With PBEsol, we obtain for a (001) slab of Cu₃Al₂ (film thickness ca. 10 Å, Miller indices {103} in the underlying tetragonal lattice, Sn substitution at the outermost Al positions) a mean distance to the nearest neighbour of 2.477 Å, a height between the outermost atoms of 9.576 Å and a distance from a replaced site to the nearest atom of the rest of the film of 2.552 Å. With HSE06@PBE, we obtain for orthorhombic ordered Ga₀.₅Al₀.₅As(110) surface [Pmn2₁] (10.8 Å thin film) an ionization energy of 5.23 eV. Calculations on neutral krypton at an interstitial site in trigonal ordered Ge₀.₆₂₅Si₀.₃₇₅ [P3m1] (32-site supercell, μ_Si at the Si-rich limit) with PBEsol yield a defect formation energy of 4.76 eV. With r2SCAN, we obtain for δ′-NbN(10-10) surface (5.1 Å thin film) a work function of 3.62 eV. In experiments on NbN (phase not stated), the work function is 3.92 eV. With PBEsol, we obtain for rhombohedral ordered MgHf₀.₅Ti₀.₅O₃ [R3m] a hole mass (harmonic mean over directions) of 1.629 m_e. Calculations on monoclinic CoNiSi₂ [P2₁] with PET-OMat-S (machine-learned potential) yield an energy of formation of -0.52 eV/atom. Calculations on theta-CuGa₂(001) surface (17.3 Å thin film) with LDA yield a density of states within about 0.2 eV of the Fermi level of 0.365 states/eV per atom. Calculations on rhombohedral InGaZnO₄(11-20) surface [R3m] (8.3 Å thin film) with revPBE+D3 yield an electron affinity of 4.31 eV. Calculations on orthorhombic In₂GaSb₃(100) surface [Imm2] (4.5 Å thin film) with r2SCAN yield an ionization energy of 5.00 eV. Calculations on tetragonal Pb₂RuTaO₆ [P4/mmm] with PBEsol yield a lattice constant a of 4.000 Å, a lattice constant c of 7.956 Å, a density of 10.34 g/cm³, a mean distance to the nearest neighbour of 2.120 Å and a mean distance from Ru to its 6 nearest neighbours of 2.006 Å. Calculations on diamond cubic Si(111) surface (hydrogen-terminated film, 9.4 Å thick) with PBEsol yield an electron affinity of 3.56 eV. Calculations on Si2CGe [R3m] with LDA yield a density of states within about 0.4 eV of the Fermi level of 0.115 states/eV per atom. Calculations on a neutral bismuth vacancy defect (site 1 of 4) in trigonal ordered Bi₂PTe₂.₅Se₀.₅ [P3m1] (simulation box of 36 atoms) with PBEsol yield a mean outward shift of the defect site's first shell of neighbours of -0.031 Å and a largest shift of a host atom of 0.320 Å. With LDA, we obtain for a neutral Te vacancy (site 3 of 3) in Zr2SeTe3 [P3m1] (24-atom cell) a density of states within about 0.4 eV of the Fermi level of 0.422 states/eV per atom. Calculations on an isolated sheet of hexagonal PbI₂ [P6₃mc] (4L) with PBEsol+D3(BJ) yield a calculated band gap of 2.16 eV. When bulk PbI2 (4-layer polytype, P63mc) is measured, the band gap is 2.56 eV (4.2 K). Calculations on monoclinic In₂Hf₂O₇(010) surface [C2/m] (9.0 Å thin film) with PBEsol yield a mean distance to the nearest neighbour of 1.980 Å, a distance between the film's outermost nuclei of 8.139 Å and a shortest distance between two atoms of 1.930 Å. Calculations on a neutral germanium vacancy defect (site 4 of 7) in orthorhombic ordered Sn₀.₃₁₂₅Ge₀.₆₈₇₅ [Pmm2] (32-site supercell, μ_Sn at the Sn-rich limit) with PBE (remark: doubtful: it includes the strain energy of another functional's geometry) yield a defect formation energy of 0.96 eV. Calculations on an isolated sheet of 2H-CdI₂ (thickness 1 layer) with PBEsol+D3(BJ) yield an ionization energy of 6.14 eV. Calculations on a sheet of CdCl2-type CdBr2 [R-3m] (3 layers) with HSE06 yield an electron affinity of 3.85 eV. Calculations on a neutral Zn vacancy in PbSnZnSe3 [P3m1] (24-atom cell, from the pure elements) with rev-vdW-DF2 yield a defect formation energy of 0.90 eV. With SevenNet-l3i5 (machine-learned potential), we obtain for neutral oxygen at an interstitial site in rhombohedral Ti₈C₅ [R-3m] (26-atom supercell, referenced to the pure elements) a defect formation energy of -4.69 eV. With PBEsol, we obtain for the (010) surface of ZrTiSi2 [P21/m] (5.6 Å film) (remark: doubtful: it includes the strain energy of another functional's geometry) a surface energy of 2.05 J/m2. With rev-vdW-DF2, we obtain for an isolated sheet of α-SnSe (2L) a cleavage energy of 0.48 J/m2. With PBEsol, we obtain for a neutral oxygen vacancy defect (4-fold site) in rhombohedral ordered Na₀.₅Li₀.₅NbO₃ [R3] (40-atom supercell, referenced to the pure elements) a defect formation energy of 5.86 eV. With PBE, we obtain for δ-TiN(001) surface (6.4 Å thin film) a work function of 2.94 eV. In the lab, TiN (Fm-3m) shows a work function of 3.74 eV. Calculations on tetragonal CuMnAs(100) surface [P4/nmm] (5.3 Å thin film) with PBEsol (remark: not the ground state) yield a surface energy of 1.17 J/m2. Calculations on a neutral scandium-on-arsenic antisite in rock-salt ScAs (32-site supercell, μ_As at the As-rich limit) with SevenNet-0 (machine-learned potential) yield a defect formation energy of 6.33 eV. With r2SCAN+SOC, we obtain for Hf substituting for Zr (site 1 of 2) in Zr3TiN4 [P4/mmm] (under +0.75% of biaxial strain in the (001) plane, 1 in 12) a density of states within about 0.4 eV of the Fermi level of 0.382 states/eV per atom. With rVV10, we obtain for hcp Y a density of states within about 0.2 eV of the Fermi level of 2.000 states/eV per atom and a mean Fermi velocity of 2.625 10⁵ m/s. Calculations on cubic CsKAgGaF₆ [F-43m] with WC (remark: doubtful: the cell and its end members may not have kept one structure) yield an energy of mixing from Cs2AgGaF6 and K2AgGaF6 in the Fm-3m structure of 3.783 meV/atom. With PBEsol, we obtain for an isolated sheet of ordered Sn₀.₅Si₀.₅S₀.₅Te₁.₂₅Se₀.₂₅ (remark: doubtful) an energy of mixing from SnSiSSe3 and SnSiSTe3 as such sheets of 4.887 meV/atom. With PBE, we obtain for the (010) surface of TiNbO4 [Cmmm] (6.8 Å film) a density of states within about 0.2 eV of the Fermi level of 0.685 states/eV per atom.